Simulation summary

crystal  space group  case  theory  remark  result  observed
LaYAl₂O₆  #148  2 + 2 superlattice  PBEsol  -  mean electron mass 1.69 m_e  -
TaNbN₂  #187  -  SCAN  doubtful: it includes the strain energy of another functional's geometry  energy of formation -1.3 eV/atom  -
TiPtSi  #216  -  PET-OMAD-S+D3(BJ) (machine-learned potential)  -  energy of formation -1.0 eV/atom  -
AuInSe₂  -  2D form, two layers, parallel, Au over Se  PBE+D3(BJ)  doubtful: the k-mesh, or the interpolation on it, may be too coarse  work function 4.5 eV  -
W₂TiRuIr₄  #25  2 + 2 superlattice  PBEsol  -  energy of formation -0.4 eV/atom  -
CuGaO₂ (copper(I) gallium oxide)  #156  -  LDA  -  density 5.991 g/cm³; mean distance to the nearest neighbour 1.881 Å; lattice constant a 3.145 Å; lattice constant c 5.349 Å; mean distance from Cu to its 4 nearest neighbours 2.008 Å  CuGaO2 (R-3m): density = 6.034 g/cm³ (X-ray)
BiSbSe₃  -  2D form, two layers, turned 180°, Se over Se  PBEsol+D3  doubtful  ionization energy 5.6 eV  -
Y₃SiGeF  #25  1 + 1 superlattice  PBE  -  density of states within about 0.4 eV of the Fermi level 0.652 states/eV per atom  -
SiGe  P-6m2  -  PBEsol  -  lattice constant a 3.902 Å; lattice constant c 6.442 Å; density 3.937 g/cm³; mean distance to the nearest neighbour 2.378 Å; mean distance from Ge to its 4 nearest neighbours 2.411 Å  -
K4Ag2AsP  C2/m  2 + 2 superlattice  r2SCAN  -  hole mass (harmonic mean over directions) 1.854 m_e  -
SrO2  I4/mmm  -  PBEsol  -  volume 14 Å³/atom  volume = 13.76 Å³/atom (diffraction)
ScSbSe2Te  -  sheet, two layers, parallel, Te over Sb  r2SCAN  doubtful: the smearing may have much effect on the result  ionization energy 3.8 eV  -
Mg2RbAgF6  P4/mmm  2 + 2 superlattice  PBEsol  -  computed band gap 2.6 eV  -
CrSe₂ (chromium diselenide)  -  2D form, two layers, turned 180°, Se over Se  rVV10  -  density of states within about 0.2 eV of the Fermi level 0.783 states/eV per atom; spin polarisation near the Fermi level 80.96 %; largest spin moment on one atom 2.354 μB; binding energy of the two layers 0.331 J/m²  -
ZrSeTe  -  2D form, two layers, parallel, Se over Te  PBE+D3(BJ)  doubtful  work function 4.9 eV  -
RbAuTe  #51  -  LDA  doubtful: it includes the strain energy of another functional's geometry  energy of formation -0.6 eV/atom  -
In₃GaTe₂S₂  #156  -  MACE-MPA-0+D3(BJ) (machine-learned potential)  -  shear modulus (Hill average) 10.64 GPa; Young's modulus (Hill average) 27.89 GPa; elastic constant C11 50.74 GPa; elastic constant C12 19.98 GPa; elastic constant C13 11.61 GPa; elastic constant C33 37.77 GPa  -
BaSrHfSnO₆  #166  2 + 2 superlattice  r2SCAN  doubtful  hole mass (harmonic mean over directions) 1.159 m_e  -
FeBr₂ (ferrous bromide)  -  2D form, two layers, turned 180°, Br over a deeper Br  LDA  -  work function 5.4 eV  -
Pb₂GeSn  #115  -  revTPSS  -  computed band gap 0.0 eV  -
AgNbO3  R-3c  -  r2SCAN  -  hole mass (harmonic mean over directions) 1.715 m_e  -
CuAu-ordered Ga2PAs  P-4m2  -  GLLB-SC  doubtful  mean electron mass 0.10 m_e  -
HfNbSi₂C₄  #156  1 + 1 superlattice  PBEsol  -  volume 13 Å³/atom  -
NbMoSe₄  #8  -  r2SCAN+D3(BJ)  -  volume 21 Å³/atom  -